orthorhombic GaAs (space group Cmc21) by r2SCAN → calculated bandgap 0.94 eV [experimental value: GaAs (phase not stated): band gap = 1.4 eV (direct, absorption edge)]
trigonal AlIn2N3 (space group P3m1), -2% biaxial strain in the (0001) plane by HSE06 → calculated bandgap 1.33 eV
hexagonal AgCd5 (space group P-6m2), on the lattice of Au5Ag by vdW-DF → calculated bandgap 0.00 eV
monoclinic Ta2ScLaO8 (space group C2), -2% biaxial strain in the (100) plane by RS-DDH → calculated bandgap 5.82 eV
orthorhombic In4NSb3 (space group Amm2) by HSE06 → calculated bandgap 0.00 eV
monoclinic AlZnNi3Ca (space group P2/m) by BEEF-vdW → calculated bandgap 0.00 eV
RuNi3Al4 (space group P4/mmm) by PBEsol → calculated bandgap 0.00 eV
InAlPAs (space group R3m), at 3 GPa by HSE06 → calculated bandgap 2.07 eV
hexagonal CuHfP (space group P-6m2) by HSE06 → calculated bandgap 0.00 eV
3R-MoSSe (space group R3m), at 2 GPa by GFN1-xTB (tight binding) (remark: doubtful: it relaxed to a cell whose proportions differ from the given one's by over 8%) → calculated bandgap 1.13 eV [experimental value: MoSSe (P3m1): band gap = 1.96 eV (film, 1 layer, 13 K, scanning tunnelling spectroscopy)]
Ba3La4O9 (space group R3) by PBEsol+D3 → calculated bandgap 2.98 eV
tetragonal Te (space group P41) by HSE06+D3(BJ) → calculated bandgap 0.33 eV [experimental value: Te (P3121): band gap = 0.33 eV (0 K)]
tetragonal Ti5ZrC6 (space group P4/mmm) by HSE12 → calculated bandgap 0.00 eV
tetragonal GaZn2AgO4 (space group I-42m) by LAK → calculated bandgap 0.71 eV
Rb2Ca2SbBi (space group P4mm), -3% uniaxial strain along [100] by LDA (VWN) → calculated bandgap 1.04 eV
tetragonal Ga2SiS (space group I-42d) by HSE06 → calculated bandgap 2.09 eV